Calculated properties

Task: estimate the evGW@r²SCAN result for cinnabar-type mercury(II) selenide (+1.2% shear strain between [11-20] and [1-100]).
Answer: calculated smallest direct gap 1.749 eV and median energy of the optical transitions 4.518 eV
As measured, unstrained HgSe (F-43m) has a band gap of 0.0 eV (zero-gap material).

Task: estimate the HSEsol result for mercury(II) sulfide (space group P6_3/mmc, hexagonal).
Answer: calculated smallest direct gap 0.325 eV
When HgS (hexagonal, P3121) is measured, the band gap is 2.0 eV (300 K).

Task: estimate the GGA-PBEsol result for a sheet of ScAlCl6.
Answer: calculated smallest direct gap 3.845 eV

Task: estimate the revM06 result for Zn2SnCaO4 (space group Pmm2, orthorhombic).
Answer: calculated smallest direct gap 4.467 eV

Q: What does GW (G₀W₀@r²SCAN) give for Nb6Mg3O11 (space group P-3m1, trigonal) (+1.5% biaxial strain in the (10-10) plane, other dimensions held)?
A: The calculated smallest direct gap is 1.645 eV.

Task: estimate the WC result for NiRh2Cs2S4 (space group Cmme, orthorhombic).
Answer: calculated smallest direct gap 0.317 eV

Task: estimate the GW (G₀W₀@PBE) result for Pb2AgCuS2F2 (space group P-4m2).
Answer: calculated smallest direct gap 1.872 eV and median energy of the optical transitions 4.902 eV

Q: What does GW (G₀W₀@HSE06) give for Pb2Sn2SSe3 (space group P3m1, trigonal)?
A: The calculated smallest direct gap is 1.452 eV.

Q: What does mTASK give for carbon ditelluride (space group Pnma, orthorhombic)?
A: The calculated smallest direct gap is 1.730 eV.

Task: estimate the GW (G₀W₀@PBEsol) result for Al7Sb5As2 (space group R3m).
Answer: calculated smallest direct gap 1.255 eV

Task: estimate the HSE result for Hg3MgTeSe3 (space group Cm, monoclinic).
Answer: calculated smallest direct gap 0.409 eV

Task: estimate the TASK result for C14N2H6SeS (space group P1, triclinic) (at 4.5 GPa).
Answer: calculated smallest direct gap 1.896 eV

Task: estimate the r²SCAN result for distrontium divanadate (space group Cmcm, orthorhombic) (on the lattice of Sr2Ta2O7).
Answer: calculated smallest direct gap 1.426 eV
As measured, unstrained Sr2V2O7 (P-1) has a band gap of 2.97 eV (powder, UV-visible absorption edge).

Q: What does rev-vdW-DF2 give for C6H8O4 (space group P1) (at 4 GPa)?
A: The calculated smallest direct gap is 3.264 eV.

Q: What does HSE give for BaSeBr (space group Immm, orthorhombic) (on the lattice of BaSBr)?
A: The calculated smallest direct gap is 2.845 eV.

Task: estimate the AM05 result for Ba2SrZr2HfO9 (space group P-3m1).
Answer: calculated smallest direct gap 3.447 eV

Q: What does HSE give for Ge2Sn2S3Te (space group Cm, monoclinic)?
A: The calculated smallest direct gap is 0.431 eV.

Q: What does HSE give for Pb7S5Se2 (space group R-3m, rhombohedral)?
A: The calculated smallest direct gap is 0.829 eV.

Task: estimate the PBEsol+D3 result for HgBH5 (space group C2/c, monoclinic).
Answer: calculated smallest direct gap 0.507 eV

Task: estimate the TASK result for SrMgO4 (space group C2/m, monoclinic) (at 12 GPa).
Answer: calculated smallest direct gap 3.860 eV

Q: What does SCAN give for Cu3NbSe4 (space group I-42m)?
A: The calculated smallest direct gap is 0.507 eV.
Experiment gives Cu3NbSe4 (P-43m) a smallest direct gap of 2.45 eV (powder, optical absorption).

Q: What does GGA-PBEsol give for AuCu3S2 (space group R32, rhombohedral) (+4.5% uniaxial strain along [0001])?
A: The calculated smallest direct gap is 1.237 eV.

Task: estimate the GGA-PBEsol result for burnt lime (space group Pm-3m, cubic).
Answer: calculated smallest direct gap 3.003 eV
Experiment gives CaO (NaCl structure, Fm-3m) a smallest direct gap of 6.88 eV (2 K, at X).

Q: What does HSE06+D3(BJ) give for C4H8N10O8 (space group P-1, triclinic) (at 1.5 GPa)?
A: The calculated smallest direct gap is 3.791 eV and the hole mass (harmonic mean over directions) is 4.430 m_e.

Q: What does HISS give for ordered GaP0.5As0.5 (space group Cm, monoclinic) (+3% biaxial strain in the (010) plane, other dimensions held)?
A: The calculated smallest direct gap is 1.750 eV.
When GaP0.5As0.5 (alloy, F-43m) is measured, the smallest direct gap is 2.04 eV (polycrystal, 1e+17 carriers per cm³, 300 K, electroreflectance).

Task: estimate the HSE result for arsenopyrite-type iridium dinitride.
Answer: calculated smallest direct gap 1.773 eV and hole mass (harmonic mean over directions) 0.382 m_e

Task: estimate the B3PW91 result for half-Heusler TiPtGe (space group F-43m).
Answer: calculated smallest direct gap 2.976 eV

Q: What does HSE give for Al2MgSe2Te2 (space group C2, monoclinic)?
A: The calculated smallest direct gap is 2.821 eV, the shear modulus (Hill average) is 18.60 GPa, the Young's modulus (Hill average) is 47.56 GPa, the Poisson's ratio (Hill average) is 0.279, the longitudinal speed of sound in a polycrystal is 3.889 km/s and the transverse speed of sound in a polycrystal is 2.154 km/s.

Task: estimate the sX-LDA result for ordered Ba0.5Sr0.5O2 (space group C2/m, monoclinic) (at 8 GPa).
Answer: calculated smallest direct gap 4.028 eV and median energy of the optical transitions 11.78 eV

Q: What does HSE give for In4SiS4 (space group Cc)?
A: The calculated smallest direct gap is 1.037 eV.

Task: estimate the GGA-PBEsol result for LaTeF (space group P4/nmm, tetragonal).
Answer: calculated smallest direct gap 0.445 eV

Q: What does HSE give for Rb3SF (space group Pm-3m, cubic)?
A: The calculated smallest direct gap is 3.013 eV and the median energy of the optical transitions is 7.020 eV.